Crystal & Space group & Case & Method & Result & lab value \\
\hline
O$_{4}$SiTi & F-43m, #216 & - & LDA+U & computed band gap 4.3 eV & - \\
tungsten molybdenum tin selenide (WMo$_{2}$SnSe$_{8}$) & P-6m2, #187 & - & GGA-PBE & density of states within about 0.4 eV of the Fermi level 0.194 states/eV per atom & - \\
NaCl-type SnTe & - & at a pressure of 1.5 GPa & r²SCAN & volume 31 Å³/atom & SnTe (Fm-3m) at ambient pressure: volume 31.45 Å³/atom (diffraction) \\
intermetallic Ni$_{3}$Pd & Fm-3m, #225 & at a pressure of 8 GPa & GGA-PBE & lattice constant a 5.725 Å; density 9.999 g/cm³; mean distance to the nearest neighbour 2.479 Å; shortest distance from Pd to its first shell of neighbours 2.479 Å; longest distance from Pd to its first shell of neighbours 2.479 Å; change in volume -4.004 % & - \\
yttrium scandium indium nitride (YSc$_{2}$InN$_{4}$) & R-3m, #166 & -1.2% uniaxial deformation along [0001] & GGA-PBEsol & static permittivity 50 & - \\
magnesium chloride (MgCl$_{2}$) & Cmcm, #63 & - & GLLB-SC & computed smallest direct gap 7.710 eV & MgCl2 (R-3m): band gap 9.2 eV \\
GeSiW & I4mm, #107 & +1.5% isotropic strain within the (100) plane & GGA-PBE & density of states within about 0.2 eV of the Fermi level 0.205 states/eV per atom; mean Fermi velocity 4.676 10⁵ m/s & - \\
ordered Ga$_{0.5}$Al$_{0.5}$Sb & P-4m2, #115 & - & PET-MAD-S 1.6 (machine-learned potential) & elastic constant C44 35.26 GPa; Poisson's ratio (Hill average) 0.272; Vickers hardness (empirical estimate) 4.063 GPa; longitudinal speed of sound in a polycrystal 4.215 km/s; transverse speed of sound in a polycrystal 2.360 km/s; elastic Debye temperature 253.9 K & Ga0.5Al0.5Sb (alloy, F-43m): Knoop hardness 335 kgf/mm² (polycrystal) \\